compound	symmetry	case	theory	remark	calculated band gap [eV]	measured
Cu₂CdSnSe₃S	Cm	-	HSE	-	0.74	-
Hf₅Al₃N	P6₃/mcm	-	r²SCAN	-	0.00	-
ZnIrF₆	R3̄	-	HSE	-	2.10	-
CaAl₂P₂	P6₃/mmc	-	DD-r2SCANH	-	1.00	-
ScB3O6	Ibam	-	HSE	-	5.86	-
CdBe2Te3	Cc	-	HSE	-	2.70	-
Cs2GeCl6	Fm-3m	-	rev-vdW-DF2	-	1.89	-
MgZnGe₂As₄	I4̄	-	r2SCAN+rVV10	-	0.82	-
Ca₇Mo₄O₁₉	C2/m	-	HSE	-	3.46	-
wurtz-stannite Cu₂MgSiSe₄	-	-	DD-r2SCANH with spin-orbit coupling	-	2.28	-
Al₂GeTe	I4̄2d	-	HSE	-	1.63	-
zircon-type TaBO₄	-	-	PBE0	-	6.04	-
YBiTe₃	R3m	-	HSE06+D3	-	1.13	-
Cd3AsI2Cl	Pm	-	r2SCAN+rVV10	-	1.26	-
Rb₂SnP₂	Ibam	-	HSE	-	2.07	-
Y₃InO₆	Ia3̄	-	r2SCAN0	-	5.14	Y1.5In0.5O3 (alloy, Ia-3): band gap = 4.7 eV (film, UV-vis transmission)
Li₂ErCuBr₆	C2	-	GGA-PBEsol	4f levels left out	2.70	-
Sc3AgO	I4/mcm	-	r2SCAN+rVV10	-	0.00	-
Ba₈Zr₃Sb₄O₂₄	P3̄m1	-	HSE	-	3.91	-
delafossite CuInO₂	R3̄m	-	HSE	-	1.69	-
monoclinic As₂Se₃	-	-	HSE	-	2.00	band gap = 1.99 eV (single crystal, 10 K, electroabsorption)
K₂TeO₃	P3̄	-	HSE	-	4.84	-
In3AlO6	R-3	start: r²SCAN	GW (G₀W₀@r2SCAN)	-	3.81	-
TbSb	Pm-3m	-	r²SCAN	4f levels left out	0.00	-